According to DFT (LDA), InGaNSb [P3m1, trigonal] (at a pressure of 1.5 GPa) has an average DOS within approximately ±0.4 eV of the Fermi level of 0.284 states/eV per atom.

When PtMn (P4/mmm) is measured, the ordered moment is 4.3 μB (for Mn, atomically ordered). At the WC level, PtMn [P4/mmm] (remark: doubtful: the run may have ended in a false, metastable or unconverged electronic or spin state) shows an average DOS within approximately ±0.4 eV of the Fermi level of 0.632 states/eV per atom and a maximum atom-resolved spin moment of 3.481 μ_B.

At the DFT (LDA) level, SnVTe4 [P2/m, monoclinic] shows an average DOS within approximately ±0.4 eV of the Fermi level of 0.806 states/eV per atom and a maximum atom-resolved spin moment of 0.000 μ_B.

At the LAK level, TaSi5C6 [P3m1, trigonal] (-2.4% (11-20) biaxial strain, out-of-plane dimension fixed) shows an average DOS within approximately ±0.4 eV of the Fermi level of 0.140 states/eV per atom.

According to DFT (LDA), WS2 [Pa-3, cubic] has an average DOS within approximately ±0.4 eV of the Fermi level of 1.019 states/eV per atom.

At the DFT-PBE level, AgZr5Sb3 [P6_3/mcm, hexagonal] (+1.6% [11-20] uniaxial strain) shows an average DOS within approximately ±0.4 eV of the Fermi level of 0.666 states/eV per atom, an E_strain of 2.821 meV/atom and a longitudinal stress in uniaxial tension (+) or compression (−) of 2.609 GPa.

According to DFT-r2SCAN, ScFe6Sn6 [P6/mmm] has an average DOS within approximately ±0.4 eV of the Fermi level of 0.466 states/eV per atom, a spin polarisation of the electronic states near the Fermi level of -19.36 % and a maximum atom-resolved spin moment of 2.628 μ_B.

According to DFT-PBEsol, Zn2Ti [P6_3/mmc, hexagonal] (lattice parameters set to MgZn2 values) (remark: doubtful) has an average DOS within approximately ±0.4 eV of the Fermi level of 1.161 states/eV per atom.

At the DFT-PBEsol level, In4Al2N5P [Cm] (+3.6% biaxial strain in the (001) plane) shows an average DOS within approximately ±0.4 eV of the Fermi level of 0.056 states/eV per atom, an E_strain of 27.65 meV/atom and an average in-plane stress (σxx + σyy)/2 (tensile > 0) of 7.944 GPa.

According to DFT-PBE, Na4CTe6O [P-62m, hexagonal] has an average DOS within approximately ±0.4 eV of the Fermi level of 0.467 states/eV per atom.

According to r2SCAN+rVV10, Zn4Cu4AsP3 [P-43m, cubic] ((001) plane strained biaxially by +3%) has an average DOS within approximately ±0.4 eV of the Fermi level of 0.073 states/eV per atom and an average in-plane stress (σxx + σyy)/2 (tensile > 0) of 2.982 GPa.

According to LAK, MgSb2 [Amm2, orthorhombic] has an average DOS within approximately ±0.4 eV of the Fermi level of 0.418 states/eV per atom.

Experiment gives RuSrO3 (perovskite, Pnma) an ordered moment of 1.4 μB (for Ru, neutron diffraction). According to DFT-PBEsol, RuSrO3 [I4/mcm, tetragonal] has an average DOS within approximately ±0.4 eV of the Fermi level of 0.576 states/eV per atom, a spin polarisation of the electronic states near the Fermi level of -17.06 % and a maximum atom-resolved spin moment of 1.094 μ_B.

At the revPBE level, Pt2PdTe3 [Cmc2_1, orthorhombic] shows an average DOS within approximately ±0.4 eV of the Fermi level of 0.549 states/eV per atom.

At the PBE+D3(BJ) level, TaAsCl [P-6m2, hexagonal] (P-6m2-type order, 33% pairs of dissimilar atoms) shows an average DOS within approximately ±0.4 eV of the Fermi level of 0.474 states/eV per atom.

Experimentally, MnLaSi (P4/nmm) has an ordered moment of 3.27 μB (powder, for Mn, 1.4 K, neutron diffraction). At the DFT (LDA) level, MnLaSi [P4/nmm, tetragonal] (ferromagnetic (001) sheets with alternating magnetization) shows an average DOS within approximately ±0.4 eV of the Fermi level of 0.996 states/eV per atom and a maximum atom-resolved spin moment of 1.654 μ_B.

According to DFT-PBE, TaNbN2 [P-6m2] (P-6m2 order with 25% unlike pairs) has an average DOS within approximately ±0.4 eV of the Fermi level of 0.092 states/eV per atom.

According to PBE+D3(BJ), Mo3WTe8 [Pm, monoclinic] (+3% (001) biaxial strain, out-of-plane dimension fixed) has an average DOS within approximately ±0.4 eV of the Fermi level of 0.386 states/eV per atom, an E_strain of 23.49 meV/atom and an average in-plane stress (σxx + σyy)/2 (tensile > 0) of 5.018 GPa.

According to DFT-PBE, TiNb5N6 [P-3m1, trigonal] has an average DOS within approximately ±0.4 eV of the Fermi level of 0.469 states/eV per atom.

At the DFT-PBE level, Nb3Ta2HfC6 [Cm, monoclinic] ((100) plane strained biaxially by -3%) shows an average DOS within approximately ±0.4 eV of the Fermi level of 0.316 states/eV per atom.

According to DFT-PBE, HfZrN2 [P3m1] (remark: doubtful: the k-mesh, or the interpolation on it, may be too coarse) has an average DOS within approximately ±0.4 eV of the Fermi level of 0.262 states/eV per atom.

At the RPBE level, In2AuSb3 [Cm] (P1 order) shows an average DOS within approximately ±0.4 eV of the Fermi level of 0.473 states/eV per atom.

At the DFT-PBEsol level, MoZrNb2O8 [Pmm2, orthorhombic] (-3% [010] uniaxial strain) shows an average DOS within approximately ±0.4 eV of the Fermi level of 0.827 states/eV per atom, an E_strain of 8.183 meV/atom and a longitudinal stress in uniaxial tension (+) or compression (−) of -7.572 GPa.

At the DFT-PBE level, NbTi2LaO7 [Cmcm, orthorhombic] shows an average DOS within approximately ±0.4 eV of the Fermi level of 0.508 states/eV per atom, a spin polarisation of the electronic states near the Fermi level of 67.47 % and a maximum atom-resolved spin moment of 0.586 μ_B.

At the DFT-PBEsol level, ZrMoN2 [P3m1] (+2.25% shear strain between [0001] and [1-100]) shows an average DOS within approximately ±0.4 eV of the Fermi level of 0.406 states/eV per atom, an E_strain of 3.904 meV/atom and a τ of 5.019 GPa.

According to DFT-r2SCAN, TiTa3Si8 [C222, orthorhombic] ([010] axis strained by +2.4%, remaining dimensions unchanged) has an average DOS within approximately ±0.4 eV of the Fermi level of 0.290 states/eV per atom, an E_strain of 9.287 meV/atom and a longitudinal stress in uniaxial tension (+) or compression (−) of 8.603 GPa.

At the AM05 level, Al10MoNi [P312, trigonal] ((0001) plane strained biaxially by -1%) shows an average DOS within approximately ±0.4 eV of the Fermi level of 0.486 states/eV per atom, an E_strain of 1.978 meV/atom and an average in-plane stress (σxx + σyy)/2 (tensile > 0) of -2.246 GPa.

At the DFT-PBE level, Mo2TaC3 [P-6m2, hexagonal] shows an average DOS within approximately ±0.4 eV of the Fermi level of 0.405 states/eV per atom.

According to PBE+D3(BJ), ScB5P6 [Amm2, orthorhombic] (lattice parameters set to AlB5P6 values) has an average DOS within approximately ±0.4 eV of the Fermi level of 0.172 states/eV per atom.

At the DFT-r2SCAN level, NbWO5 [Pmmm] shows an average DOS within approximately ±0.4 eV of the Fermi level of 0.299 states/eV per atom.

At the PW91 level, Sn3Ti5 [P6_3/mcm, hexagonal] ((0001) plane strained biaxially by +2.4%) shows an average DOS within approximately ±0.4 eV of the Fermi level of 0.996 states/eV per atom.

According to DFT (LDA), Sc3B5N8 [P3m1, trigonal] has an average DOS within approximately ±0.4 eV of the Fermi level of 0.290 states/eV per atom.